DFT results

- TiYAl2O6 [P4/mmm]: DFT (r2SCAN) electronic DOS in a window of about ±0.2 eV centered on the Fermi energy 0.132 states/eV per atom, spin polarization P close to the Fermi level 100 %, highest spin magnetic moment among all atomic sites 1.068 Bohr magnetons
- 2H-gold, +0.5% isotropic strain within the (11-20) plane: DFT-LDA (remark: doubtful) electronic DOS in a window of about ±0.2 eV centered on the Fermi energy 0.316 states/eV per atom
- InAlBi2 [R-3m]: AM05 electronic DOS in a window of about ±0.2 eV centered on the Fermi energy 0.613 states/eV per atom, mean carrier speed at the Fermi energy 8.151 10⁵ m/s
- 1T-palladium ditelluride: vdW-DF-cx electronic DOS in a window of about ±0.2 eV centered on the Fermi energy 0.521 states/eV per atom, isotropically averaged Drude plasma energy 5.705 eV, ωp (basal plane) 5.847 eV, bare c-axis plasma frequency ωp,c 5.410 eV, product of resistivity and electron mean free path, averaged over directions 12.70 10⁻¹⁶ Ω m², basal-plane ρλ 12.38 10⁻¹⁶ Ω m²; vs measured: plasma energy = 4.5 eV (roughly, in the basal plane, at a low temperature, from the optical conductivity's spectral weight, on a single crystal), plasma energy = 4.5 eV (in the basal plane, 10 K, infrared reflectivity)
- SnSi3CGe3 [Amm2], +1% uniaxial strain along [010]: DFT (PBEsol) electronic DOS in a window of about ±0.2 eV centered on the Fermi energy 0.245 states/eV per atom
- BaSrRu2O6 [Amm2], +1.2% isotropic strain within the (001) plane: DFT (PBE) electronic DOS in a window of about ±0.2 eV centered on the Fermi energy 0.633 states/eV per atom
- Cu2AgSn [Fm-3m], using the Cu2NiSn cell parameters: AM05 electronic DOS in a window of about ±0.2 eV centered on the Fermi energy 0.194 states/eV per atom, mean carrier speed at the Fermi energy 13.27 10⁵ m/s
- CrMoN2 [P-3m1]: DFT (PBE) (remark: doubtful) electronic DOS in a window of about ±0.2 eV centered on the Fermi energy 0.683 states/eV per atom, mean carrier speed at the Fermi energy 4.314 10⁵ m/s
- PtHg2 [P4/mmm]: vdW-DF2 electronic DOS in a window of about ±0.2 eV centered on the Fermi energy 0.308 states/eV per atom, mean carrier speed at the Fermi energy 9.922 10⁵ m/s
- SrAl4 [I4/mmm], +3% biaxial strain in the (110) plane, other dimensions held: PW91 electronic DOS in a window of about ±0.2 eV centered on the Fermi energy 0.275 states/eV per atom, E(ε) − E(0) 15.86 meV per atom, average in-plane stress (tensile positive) 3.495 GPa
- TaMoC2 [P-6m2]: LAK electronic DOS in a window of about ±0.2 eV centered on the Fermi energy 0.443 states/eV per atom, mean carrier speed at the Fermi energy 5.748 10⁵ m/s
- HfSTe [P3m1], -2% uniaxial strain along [11-20]: DFT (r2SCAN) electronic DOS in a window of about ±0.2 eV centered on the Fermi energy 0.195 states/eV per atom, mean carrier speed at the Fermi energy 3.909 10⁵ m/s